Calculated properties

AlGa7N8 (P3m1, No. 156) by DD-RSH-CAM -> theoretical electronic band gap 4.0 eV
CaLa2Ir (R3m) by r2SCAN meta-GGA -> theoretical electronic band gap 0.0 eV
tin telluride (SnTe) (Pnma, No. 62), at 4 GPa by MS1 -> electronic density of states near the Fermi level (within about 0.2 eV) 0.071 states/eV per atom
Cs2K2OIBr (I4mm, No. 107) by HSE06 hybrid DFT -> theoretical electronic band gap 2.6 eV
CsKRb2Te2 (P-3m1, No. 164) by WC -> harmonic mean of the directional hole effective masses 0.482 mₑ
Ag2Cu2InSn (I4mm) by vdW-DF2 -> volume 22 A^3/atom
Mg4Pt2GaGe (P-6m2, No. 187) by r2SCAN meta-GGA -> a-axis lattice constant 4.369 angstrom, c-axis length 8.540 angstrom, ρ 7.407 g/cm^3, mean nearest-neighbour (NN) spacing 2.666 angstrom
V3C4 (Immm, No. 71) by r2SCAN+D3(BJ)-ATM (remark: doubtful: the cell's symmetry or starting geometry may have kept it from a lower structure) -> formation energy from the elements 0.3 eV/atom
K2MoOBr5 (I4mm) by DFT-LDA (remark: doubtful: it includes the strain energy of another functional's geometry) -> formation energy from the elements -1.7 eV/atom
Li4HgN2 (R-3m, No. 166) by PET-OMAD-S (machine-learned potential) -> minimum optical phonon frequency ω_min at the Γ point (imaginary modes negative) 159.6 cm-1, orientation-averaged phonon thermal conductivity at room temperature 5.263 W/(m K), κ_ph(300 K) perpendicular to the c axis 4.325 W/(m K), phonon thermal conductivity along the c-axis at room temperature 7.138 W/(m K), average κ_L at room temperature (isotopically pure) 5.317 W/(m K)
NiAuPb2 (P-3m1) by DFT-LDA -> volume 21 A^3/atom
Cs2GeF4Br2 (I4/mmm, No. 139) by DFT (PBEsol) -> VRH shear modulus G 3.89 GPa, VRH-averaged elastic modulus E 10.61 GPa, single-crystal elastic constant C11 27.19 GPa, single-crystal elastic constant C12 7.91 GPa, single-crystal elastic constant C13 8.82 GPa, single-crystal elastic constant C33 16.26 GPa
α-ZnP2 (P43212), -1.5% uniaxial strain along [001] by r2SCAN meta-GGA -> minimum optical phonon frequency ω_min at the Γ point (imaginary modes negative) 60.11 cm-1, mean clamped-ion dielectric constant 9.040, n_∞ (orientational average) 3.007 [experiment: unstrained ZnP2 (P41212): refractive index = 3.28 (single crystal, at 632.8 nm, in the basal plane, 293 K)]
SrCaIr4Ge4 (Cmmm, No. 65), under biaxial strain of +1.5% in the (001) plane by r2SCAN meta-GGA -> electronic density of states near the Fermi level (within about 0.2 eV) 0.252 states/eV per atom, strain energy 6.205 meV per atom, average in-plane stress (tensile positive) 3.457 GPa
CsK3H4S4 (R3m, No. 160) by PBEsol+D3(BJ) (remark: doubtful: it includes the strain energy of another functional's geometry) -> excess enthalpy over a mechanical mixture of R3m KHS and R3m CsHS 23.00 meV per atom
pyrite platinum pernitride, [001] axis strained uniaxially by -1.5% by r2SCAN meta-GGA (remark: without LO-TO splitting) -> ω_max(Γ) 917 cm-1 [experiment: unstrained PtN2 (Pa-3): highest zone-centre phonon = 891 cm⁻¹ (Raman)]
CdIn2SnO6 (R3, No. 146), [1-100] axis strained uniaxially by -1.5% by HSE06 hybrid DFT -> theoretical smallest direct gap 2.617 eV
SnVSe2Te2 (P3m1, No. 156) by HSE06 hybrid DFT (remark: doubtful: it includes the strain energy of another functional's geometry) -> formation energy from the elements -0.3 eV/atom
Ti4InAlC2 (P-6m2, No. 187) by DFT (PBEsol) -> single-crystal elastic constant C33 273.0 GPa, single-crystal elastic constant C44 105.1 GPa, Poisson's ratio (Voigt–Reuss–Hill average) 0.187, aggregate compressional wave velocity V_P 7.478 km/s, S-wave velocity of the polycrystalline material 4.638 km/s, elastic Debye temperature θ_D 629.5 K
In4AsPSb2 (Cm) by SevenNet-l3i5 (machine-learned potential) -> aggregate compressional wave velocity V_P 3.592 km/s, S-wave velocity of the polycrystalline material 1.869 km/s, elastic Debye temperature θ_D 195.9 K
Sr2Ca2Ru4SiGe3 (I4mm, No. 107), (001)-plane biaxial strain: +2.4%, cell clamped out of plane by MS-B86bl -> electronic density of states near the Fermi level (within about 0.4 eV) 0.376 states/eV per atom
AuGeAs (R3m, No. 160) by MS2 -> conduction-band effective mass 0.16 mₑ
SrBiSbSnO6 (R3, No. 146) by r2SCAN meta-GGA (remark: doubtful: the cell is unstable against strain in DFT) -> bulk modulus K 29 GPa
MgGe2O5 (Cmcm, No. 63) by SevenNet-l3i5 (machine-learned potential) -> VRH shear modulus G 72.95 GPa, VRH-averaged elastic modulus E 189.8 GPa, Poisson's ratio (Voigt–Reuss–Hill average) 0.301, aggregate compressional wave velocity V_P 7.395 km/s, S-wave velocity of the polycrystalline material 3.947 km/s, elastic Debye temperature θ_D 589.1 K